DFT results

At the BEEF-vdW level, orthorhombic LiBH₄ shows a formation energy of -0.3 eV per atom. Measurements on it find a formation enthalpy of -184.7 kJ/mol (powder, 298.15 K, calorimetry of hydrolysis in aqueous HCl). According to TASK, chalcopyrite CdSiAs₂ (space group I4̄2d) (r2SCAN-optimized structure) has a computed least direct gap of 1.73 eV. Experimentally, it has a band gap of 1.55 eV. According to AM05, zinc-blende BeSe (space group F4̄3m) has a lattice constant a of 5.145 Å. As measured, BeSe (F-43m) has a = 5.139 Å (sphalerite, 298 K). According to DFT-r2SCAN, BaSO4 (space group Pnma) has a cohesive energy of 5.15 eV per atom. Measurements on it find a cohesive energy of 2929 kJ/mol (298 K, standard enthalpy of atomisation). At the MACE-MPA-0 (a learned potential that was trained on PBE), at its own relaxed structure and not DFT's level, C15 HfCo₂ shows a formation energy of -0.4 eV per atom. Experimentally, HfCo2 (Fd-3m) has a formation enthalpy of -118 kJ/mol (by direct synthesis calorimetry). At the revTPSS level, Ca₂CuO₃ (space group Immm) shows a formation energy of -2.2 eV per atom. According to PBE+D3, skutterudite RhAs₃ has an elastic constant C33 of 239 GPa, an elastic constant C44 of 72.6 GPa and an elastic constant C66 of 72.6 GPa. At the DFT-PBE level, galena (PbS) shows an electronic permittivity of 15.8. In experiments on it, the electronic permittivity is 17.2 (cubic). According to DFT-PBEsol, orthorhombic LaGaO₃ has a volume of 12 Å³ per atom. Experiment gives it a volume of 11.74 Å³/atom (diffraction). According to HSE06+D3, xenotime TbPO₄ has a bulk modulus of 160 GPa. According to r2SCANh, gamma-Ag2WO4 (space group Fd-3m) has a computed band gap of 3.0 eV. Measurements on it find a band gap of 3.21 eV (powder, diffuse reflectance). According to LC-ωPBE, pyrite-type NiS2 (space group Pa-3) (on the r2SCAN structure) has a computed band gap of 7.0 eV. When NiS2 (Pa-3) is measured, the band gap is 0.27 eV (vaesite, 300 K, approximate value). At the r2SCAN+D4 level, HfGeO4 (space group I41/a) shows a formation energy of -2.9 eV per atom. According to MS2, MnP-type PdGe has a volume of 16 Å³ per atom. Experimentally, PdGe (Pnma) has a volume of 15.75 Å³/atom (diffraction). At the r2SCAN+D3 level, YNiAl₂ (space group Cmcm) shows a lattice constant a of 4.010 Å, a lattice constant b of 10.220 Å and a lattice constant c of 6.803 Å. According to r2SCAN0, YAB (YAl₃(BO₃)₄) has a lattice constant a of 9.233 Å and a lattice constant c of 7.184 Å. In the lab, it shows a = 9.295, c = 7.243 Å (huntite type, single crystal, X-ray diffraction). According to vdW-DF-cx, YbTe (space group Fm3̄m) has a lattice constant a of 6.184 Å. Experiment gives YbTe (Fm-3m) a = 6.36 Å. At the optB86b-vdW level, Sr2PbO4-type Cd₂SnO₄ shows a formation energy of -1.5 eV per atom. At the PBE+D3 level, langasite-type Ca₃Ga₃TaSi₂O₁₄ shows a formation energy of -2.7 eV per atom. According to B3LYP, Ni₃(BO₃)₂ (space group Pnnm) has a volume of 9 Å³ per atom. Experiment gives it a volume of 9.07 Å³/atom (diffraction). According to an optimally tuned hybrid with spin-orbit coupling, Bi₇O₅F₁₁ (space group C2) (r2SCAN-optimized structure) has a computed least direct gap of 5.37 eV. Experimentally, it has a band gap of 4.05 eV (UV-vis diffuse reflectance). According to HSE06+D3, monoclinic CuF₂ has a volume of 11 Å³ per atom. Measurements on it find a volume of 11.57 Å³/atom (diffraction). At the rVV10 level, pyrite FeS2 (space group Pa-3) shows a spin moment of Fe of 0.00 μB. At the DFT-PBE level, AlB2-type MgB₂ shows a lattice constant a of 3.074 Å and a lattice constant c of 3.526 Å. As measured, MgB2 (P6/mmm) has a = 3.082, c = 3.524 Å (polycrystal, from 99% crystalline boron).